| Formula | Space group | System | Functional | Remark | Result | expt. |
|---|---|---|---|---|---|---|
| Ta3WMo2(110) surface | P4/mmm | 4.5 Å film | DFT-HSE06 | - | E_vac − EF 4.65 eV | - |
| BaN6(010) surface | P21/m | 10.8 Å film | DFT (LDA) | - | calculated minimum direct band gap 3.818 eV | - |
| Ca3Mg4 | P63/m | - | DFT-PBEsol | - | near-Fermi-level density of states (DOS, window half-width ≈ 0.4 eV) 0.815 states/eV per atom; VRH shear modulus G 5.01 GPa; Young's modulus (Voigt–Reuss–Hill average) 14.11 GPa; elastic modulus C11 27.70 GPa; elastic modulus C12 25.67 GPa; elastic modulus C13 18.61 GPa | - |
| Y3Au2Zn | P4/mmm | (110) surface, 7.5 Å film | DFT-HSE06 | doubtful: it includes the strain energy of another functional's geometry | surface energy per unit area 1.11 J m-2 | - |
| GdPdCd | P-62m | - | DFT-HSE06 | - | formation energy from the elements -0.76 eV atom⁻¹ | - |
| CaMgS2 | - | (001) film, about 8 Å thick (on the ordered crystal's own axes) | HISS | - | electron affinity χ 1.47 eV | - |
| Ti3SiGe2 | P63/mmc | manganese-on-titanium substitution (MnTi) (next to 6 Ge), 1 in 18 | DFT-HSE06 | - | near-Fermi-level density of states (DOS, window half-width ≈ 0.4 eV) 0.255 states/eV per atom; degree of spin polarisation around EF 6.43 %; total magnetic moment per cell 3.136 μ_B; highest spin moment of any atom 3.771 μ_B | - |
| CsRbHg3Sn2S8 | P1 | - | DFT-PBEsol | - | formation energy from the elements -0.56 eV atom⁻¹ | - |
| rhombohedral perovskite LaCuO3 | - | tantalum-on-copper substitution (TaCu), 1 in 8 | DFT-HSE06 | doubtful: the cells may differ in a second way, such as a distortion that only some of them made, so their differences needn't come from the stated change | near-Fermi-level density of states (DOS, window half-width ≈ 0.4 eV) 0.067 states/eV per atom | - |
| RbBC4N4 | I41/a | germanium-on-boron substitution (GeB), 1 in 4 | DFT-r2SCAN | doubtful: the cell's symmetry or starting geometry may have kept it from a lower structure | lattice parameter a 7.211 Å; c-axis length 14.72 Å; average distance from the dopant site to its 4 nearest neighbors 1.904 Å; volumetric strain based on volume per atom 3.241 % | - |
| Li3NbO4 | P2/c | zinc-on-lithium substitution (ZnLi) (site 2 of 3), 1 in 12 | DFT-r2SCAN | - | total magnetic moment per cell 1 μ_B; highest spin moment of any atom 0.499 μ_B | - |
| Nb6VPd(100) surface | I4/mmm | 4.6 Å film | DFT-HSE06 | doubtful: it includes the strain energy of another functional's geometry | surface energy per unit area 2.27 J m-2 | - |
| TiPo(10-10) surface | P63/mmc | 9.7 Å film | DFT-r2SCAN | - | mean nearest-neighbour distance 2.759 Å; slab thickness between the outermost nuclei 8.586 Å; shortest interatomic distance 2.678 Å | - |
| SbPS4(110) surface | C2221 | 5.4 Å film | DFT-HSE06 | - | calculated minimum direct band gap 3.295 eV | - |
| NiC2N2S2 | C2/m | neutral nitrogen antisite on the sulfur site (NS), 42-atom cell | DD-r2SCANH | doubtful | calculated largest energy gap near the Fermi level 1.508 eV | undoped NiC2N2S2 (C2/m): band gap = 2.5 eV (powder, diffuse reflectance) |
| Ti6ZnTe2 | P-62m | - | DFT-PBEsol | - | elastic modulus C33 169.6 GPa; elastic modulus C44 55.13 GPa; VRH Poisson's ratio 0.316; polycrystalline longitudinal elastic wave velocity vl 5.479 km s⁻¹; vt (polycrystal) 2.843 km s⁻¹; Debye temperature from elastic constants 365.4 K | - |